Crystal; Symmetry; Case; experiment; Theory; Remark; Volume [A^3/atom]
Mo2S8SnTi; C2/m; +2.25% uniaxial deformation along [100]; -; GFN1-xTB (tight binding); doubtful: it relaxed to a cell whose proportions differ from the given one's by over 8%; 19.7
simple cubic tin; -; -; Sn (I41/amd): volume = 27.06 Å³/atom (298 K, diffraction); DFT-LDA; -; 27.0